crystal, symmetry, case, functional, remark, result, expt.
TiTa2Nb2, C2/m, -, PET-OMAD-S (machine-learned potential), -, Voigt–Reuss–Hill shear modulus 23.66 GPa; polycrystalline Young's modulus (Hill) 67.39 GPa; Poisson's ratio from the Hill-averaged bulk and shear moduli 0.424; polycrystalline P-wave velocity 3.963 km/s; transverse sound velocity vt of the polycrystalline aggregate 1.441 km/s; Debye temperature ΘD from the average sound velocity 188.2 K, -
Ti2Ta2N3, I4/mmm, -, vdW-DF-cx, -, density of states within about 0.2 eV of the Fermi energy 0.503 states/eV per atom, -
K2LuTlI6, R3, -, PET-OMAD-S (machine-learned potential), -, bulk modulus B 13 GPa, -
bismuth thiobromide, P6_3mc, -, r2SCAN+rVV10, -, mean atomic volume 29.8 Å3/atom, BiSBr (Pnma): volume 26.00 Å³/atom (diffraction)
Mg4AuCu, I422, -, DFT-HSE06, doubtful: it includes the strain energy of another functional's geometry, ΔEf -0.29 eV atom⁻¹, -
As4Se3, R-3m, at 4.5 GPa, r2SCAN+D3(BJ), -, lattice parameter along the a axis 3.717 Å; lattice parameter c 36.46 Å; density 6.129 g/cc; average nearest-neighbor distance ⟨dNN⟩ 2.585 Å; distance from arsenic to the closest atom in its first coordination shell 2.502 Å; distance from arsenic to the furthest atom in its first coordination sphere 2.744 Å, -
ZrTiAs2, P-6m2, -, DFT-PBEsol, without LO-TO splitting, highest optical phonon frequency at Γ 302 cm-1, -
β-YPS, C2/m, "+1.5% biaxial strain in the (100) plane, other dimensions held", DFT-PBEsol, without LO-TO splitting, highest optical phonon frequency at Γ 1045 cm-1, -
TiRh2Pd, P4/mmm, -, DFT-PBEsol, -, bulk resistivity at room temperature 12.7 micro-ohm cm, -
CsAgOsO4, I-4, -, MACE-MPA-0 (machine-learned potential), -, softest optical mode frequency at q = 0 (negative if unstable) 43.60 cm-1, -
IrSn2, Fm-3m, -, r2SCAN+SOC, -, mean atomic volume 21.5 Å3/atom, volume 21.22 Å³/atom (diffraction)
TaAg2Cu3, P4mm, at 16 GPa, PET-MAD-S 1.6 (machine-learned potential), -, softest optical mode frequency at q = 0 (negative if unstable) 92.93 cm-1, -